First-principles data

r²SCAN run on CuAu-ordered GaAlAs2 finished: volume = 22.8 Å³ per atom
r2SCAN+rVV10 run on Tl4BaTe3 (I4/mcm, no. 140) finished: volume = 34.8 Å³ per atom
r²SCAN run on NaTaO3 (R3c, no. 161) finished: volume = 11.8 Å³ per atom; vs measured: NaTaO3 (Pnma): volume = 11.74 Å³/atom (diffraction)
r²SCAN run on TiFe2BeSi2 (C2/m, no. 12) finished: volume = 11.7 Å³ per atom
r²SCAN run on Sc2RuZn3 (R-3m, no. 166) finished: volume = 16.2 Å³ per atom
r²SCAN run on AgIn2AsS2 (P-4m2, no. 115) finished: volume = 25.9 Å³ per atom
r2SCAN+rVV10 run on Ca2MgTe3 (R-3m, no. 166) finished: volume = 29.9 Å³ per atom
r²SCAN run on ScRu2Ge (Fm-3m, no. 225) finished: volume = 14.6 Å³ per atom
r²SCAN run on Ir2Pt6BeSi3 (F-43m, no. 216) finished: volume = 14.7 Å³ per atom
r²SCAN run on MgTa3B8 (P6/mmm, no. 191) finished: volume = 9.1 Å³ per atom
r2SCAN+U run on K2Ti4O9 (C2/c) finished: volume = 13.4 Å³ per atom
r2SCAN+rVV10 run on LiSbO2 (P21/c, no. 14) finished: volume = 14.9 Å³ per atom
r2SCAN+rVV10 run on Ba3PdO4 (Pnma) finished: volume = 17.8 Å³ per atom
r2SCAN+rVV10 run on Cd17Ge2Te17 (Pmm2, no. 25) finished: volume = 33.9 Å³ per atom
r²SCAN run on GaZr7N8 (Fm-3m) finished: volume = 11.8 Å³ per atom
r²SCAN run on BaSrBiAlO6 (I-4, no. 82) finished: volume = 13.0 Å³ per atom
HSE06 run on NbPtGa (F-43m, no. 216) finished: volume = 18.1 Å³ per atom
r2SCAN+U run on MnSeO3 (Pnma, no. 62) finished: volume = 12.4 Å³ per atom; vs measured: volume = 12.33 Å³/atom (diffraction)
PBEsol run on B31 NiSi finished: volume = 11.8 Å³ per atom; vs measured: volume = 12.09 Å³/atom (diffraction)
r²SCAN run on Cu3AgP8 (P1, no. 1) finished: volume = 16.8 Å³ per atom
HSE06+D3 run on BiSbOSe2 (C2/m, no. 12) finished: volume = 22.9 Å³ per atom
B3LYP run on Ti3SnO8 (C2/m, no. 12) finished: volume = 13.7 Å³ per atom
r²SCAN run on Ti5B6 (Cmmm, no. 65) finished: volume = 10.0 Å³ per atom
r²SCAN run on Li4B3C5 (P-6m2) finished: volume = 7.3 Å³ per atom
r2SCAN+U run on Rb3CuO2 (P41212, no. 92) finished: volume = 23.3 Å³ per atom; vs measured: Rb3CuO2 (P21/c): volume = 23.79 Å³/atom (diffraction)
r2SCAN+rVV10 run on HgIn2Se2 (P-6m2, no. 187) finished: volume = 30.8 Å³ per atom
r²SCAN run on RbBa3Ca12Nb16O48 (Pmmm, no. 47) finished: volume = 12.6 Å³ per atom
HSE06 run on Ba2SrWO6 (I4/m, no. 87) finished: volume = 15.7 Å³ per atom
r²SCAN run on RuPo2 (Pa-3, no. 205) finished: volume = 25.0 Å³ per atom
r2SCAN+U run on Ba4SrFeTa2O12 (Cm) finished: volume = 15.1 Å³ per atom
r2SCAN+U run on AlMoO2(OH)2 (P21) finished: volume = 8.3 Å³ per atom
r²SCAN run on CaCu2Al (R-3m) finished: volume = 19.2 Å³ per atom